{"formula": "Ga3AlPBi3", "sg": "Pmm2", "xc": "HSE", "lowest optical phonon frequency at Γ (imaginary shown as negative) [cm⁻¹]": 34.31}
{"formula": "SrSiAsP", "sg": "I2_12_12_1", "xc": "HISS", "bulk elastic modulus [GPa]": 57}
{"formula": "ordered Si0.25Ge0.75SSe", "sg": "P1", "xc": "r2SCAN+D3(BJ)", "mean nearest-neighbour (NN) distance of germanium for a coordination number of 4 [Å]": 2.296}
{"formula": "AuCsF6", "sg": "R-3", "xc": "PET-MAD-S 1.6 (machine-learned potential)", "formation energy per atom [eV atom⁻¹]": -1.73}
{"formula": "HfSr6O8", "sg": "Fm-3m", "xc": "PET-OMAD-S (machine-learned potential)", "mean atomic volume [Å³/atom]": 17.0}
{"formula": "AlBN2", "sg": "R3m", "xc": "GGA-PBEsol", "mean atomic volume [Å³/atom]": 8.2}
{"formula": "InCuTi2", "sg": "P4/mmm", "xc": "SevenNet-l3i5 (machine-learned potential)", "elastic tensor component C44 [GPa]": 58.66, "Poisson's ratio (Voigt–Reuss–Hill average)": 0.350, "longitudinal sound speed in the polycrystalline material [km s⁻¹]": 4.802, "transverse sound velocity v_t of the polycrystalline aggregate [km s⁻¹]": 2.308, "Debye temperature from elastic wave velocities [K]": 301.9}
{"formula": "AlMg2LiSe4", "sg": "I-4", "xc": "r²SCAN", "calculated E_gap [eV]": 3.33}
{"formula": "CuAu3", "sg": "I4/mmm", "case": "+2.4% (100) biaxial strain", "xc": "HSE", "electronic density of states near the Fermi level (within about 0.2 eV) [states/eV per atom]": 0.210, "mean magnitude of the group velocity on the Fermi surface [10⁵ m/s]": 14.29, "E_strained − E_unstrained [meV atom⁻¹]": 2.740, "mean biaxial stress (tension positive) [GPa]": 1.095}
{"formula": "AlCaSbO", "sg": "P6_3mc", "xc": "r²SCAN", "remark": "without LO-TO splitting", "maximum zone-center phonon frequency (no LO-TO splitting) [cm⁻¹]": 785}
{"formula": "SnLiAs", "sg": "R-3m", "case": "-3% biaxial strain in (10-10), no Poisson relaxation", "xc": "GGA-PBEsol", "calculated E_gap [eV]": 0.00}
{"formula": "NbCo2Si2", "sg": "I4/mmm", "xc": "HSE12s", "remark": "without LO-TO splitting", "maximum zone-center phonon frequency (no LO-TO splitting) [cm⁻¹]": 563}
{"formula": "rock-salt ScS", "sg": "Fm-3m", "case": "+3.6% uniaxial strain along [110], other dimensions held", "xc": "GGA-PBEsol", "remark": "without LO-TO splitting", "maximum zone-center phonon frequency (no LO-TO splitting) [cm⁻¹]": 328}
{"formula": "Ru2LaMgGe2", "sg": "P4mm", "xc": "r²SCAN", "mean atomic volume [Å³/atom]": 20.0}
{"formula": "Cr3MnGa2", "sg": "P4mm", "xc": "GGA-PBEsol", "formation energy per atom [eV atom⁻¹]": -0.09}
{"formula": "V2ScYO8", "sg": "I-4", "case": "-0.75% (001) biaxial strain", "xc": "DD-r2SCANH", "calculated E_g (direct) [eV]": 4.721}
{"formula": "ordered Al0.5Ga0.5PTe3Se", "sg": "P1", "xc": "GGA-PBEsol", "mean atomic volume [Å³/atom]": 29.5}
{"formula": "PCl3", "sg": "P6_3", "xc": "rVV10", "elastic tensor component C33 [GPa]": 11.08, "elastic tensor component C44 [GPa]": 6.16, "Poisson's ratio (Voigt–Reuss–Hill average)": 0.308}
{"formula": "PbV3", "sg": "Pm-3n", "case": "lattice parameters set to V3Pt values", "xc": "r²SCAN", "lowest optical phonon frequency at Γ (imaginary shown as negative) [cm⁻¹]": 90.70}
{"formula": "SrSiTeO6", "sg": "P-6c2", "case": "lattice parameters set to BaSiTeO6 values", "xc": "r²SCAN", "remark": "without LO-TO splitting", "maximum zone-center phonon frequency (no LO-TO splitting) [cm⁻¹]": 795}
{"formula": "SrCs2H4", "sg": "I4/mmm", "xc": "r²SCAN", "remark": "without LO-TO splitting", "maximum zone-center phonon frequency (no LO-TO splitting) [cm⁻¹]": 1074}
{"formula": "In2Al2PSbAs2", "sg": "Pm", "xc": "WC", "calculated E_g (direct) [eV]": 0.570}
{"formula": "BiAgSr", "sg": "P6_3mc", "xc": "r²SCAN", "mean atomic volume [Å³/atom]": 30.1, "experiment": "BiAgSr (P63/mmc): volume 29.10 Å³/atom (diffraction)"}
{"formula": "Al2AgAu2La", "sg": "P-3m1", "xc": "GGA-PBEsol", "mean atomic volume [Å³/atom]": 20.0}
{"formula": "Th4N4BrF3", "sg": "I4mm", "xc": "r²SCAN", "formation energy per atom [eV atom⁻¹]": -2.75}
{"formula": "TaHf3CN3", "sg": "Pm-3m", "xc": "LDA", "bulk elastic modulus [GPa]": 314}
{"formula": "In2AlBSb4", "sg": "Amm2", "xc": "GGA-PBEsol", "lowest optical phonon frequency at Γ (imaginary shown as negative) [cm⁻¹]": 32.61}
{"formula": "MnV2Ta", "sg": "Immm", "xc": "r²SCAN", "formation energy per atom [eV atom⁻¹]": -0.07}
{"formula": "Ni5SiAs", "sg": "P4/mmm", "xc": "HSE", "lowest optical phonon frequency at Γ (imaginary shown as negative) [cm⁻¹]": 142.4}
{"formula": "1T-TaSe2", "sg": "P-3m1", "case": "+1.6% uniaxial strain along [11-20], other dimensions held", "xc": "rVV10", "electronic density of states near the Fermi level (within about 0.2 eV) [states/eV per atom]": 0.586, "mean magnitude of the group velocity on the Fermi surface [10⁵ m/s]": 4.689, "E_strained − E_unstrained [meV atom⁻¹]": 2.368, "uniaxial stress (tension positive) [GPa]": 1.923}
{"formula": "VMo4TaC3", "sg": "P3m1", "xc": "GGA-PBEsol", "bulk elastic modulus [GPa]": 274}
{"formula": "CuIn5", "sg": "P-3m1", "xc": "GGA-PBEsol", "calculated E_gap [eV]": 0.00}